First-principles data

Crystal; Space group; System; Functional; Volume [A^3/atom]; measured
ordered Ga0.5Al0.5N; P3m1; ε_biax = +0.75% in the (11-20) plane; DFT-LDA; 11; -
LaCrCo4; Immm; -; DFT (PBE); 15; -
AlSb; F-43m; -; DFT (PBE); 30; volume = 28.86 Å³/atom (diffraction)
ZrCo2; Fd-3m; -; DFT (r2SCAN); 13; volume = 13.89 Å³/atom (diffraction)
ordered In0.75Ga0.25P; P3m1; -1% strain applied along the [1-100] axis; DFT (PBEsol); 24; -
InAlPAs; Pmm2; ε_biax = -4.5% in the (001) plane; SevenNet-l3i5 (machine-learned potential); 24; -
rock-salt TiN; Fm-3m; ε_biax = +2.25% in the (001) plane; optB86b-vdW; 10; unstrained TiN (Fm-3m): volume = 9.51 Å³/atom (diffraction)
high quartz (SiO2); -; ε_biax = +2.4% in the (10-10) plane; DFT (r2SCAN); 14; unstrained SiO2 (P6222): volume = 13.23 Å³/atom (diffraction)
zinc-blende GaAs; F-43m; -1% biaxial strain in the (110) plane; PBE+D3; 23; unstrained GaAs (F-43m): volume = 22.59 Å³/atom (diffraction)
Mo4S3Se4Te; P3m1; -; optB88-vdW; 21; -
CuAl2O4 spinel; -; -; PET-OMat-S (machine-learned potential); 10; volume = 9.40 Å³/atom (diffraction)
BaSnZr2O6; Pmm2; -; DFT-LDA; 14; -
Nb2CN; C2/m; -; DFT (PBE); 11; -
ordered Si0.5Ge2.5N4; Pm; -0.75% strain applied along the [001] axis; DFT (r2SCAN); 12; -
cubic AlP; -; -; PBE+D3+SOC; 21; -
Sn2ScTaO6; Fm-3m; -; DFT (PBEsol); 13; -